First-principles data

Formula & Space group & Case & Theory & Result & expt. \\
\hline
Mo2LaGe2C & P4/mmm, No. 123 & - & r²SCAN & volume 17.0 Å³ per atom & - \\
Hf3BN2 & Immm & - & r2SCAN+rVV10 & density of states within about 0.2 eV of the Fermi level 0.206 states/eV per atom & - \\
Sr2AuN & R-3m & - & DFT-LDA & volume 22.3 Å³ per atom & Sr2AuN (Cmcm): volume = 23.61 Å³/atom (diffraction) \\
TaSrNO2 & P4mm, No. 99 & - & SevenNet-0+D3(BJ) (machine-learned potential) & bulk modulus 166 GPa & - \\
CrHf2N3 & Immm, No. 71 & +0.75% (001) biaxial strain & r2SCAN+rVV10 & net moment 0.43 μB per atom & - \\
ZnCsP & P-6m2, No. 187 & - & rMGGAC & calculated smallest direct gap 1.678 eV & - \\
TiInPd2 & P4/mmm, No. 123 & - & HISS & volume 16.5 Å³ per atom & - \\
La2SeF2Cl2 & R-3m, No. 166 & - & DFT-LDA & volume 21.3 Å³ per atom & - \\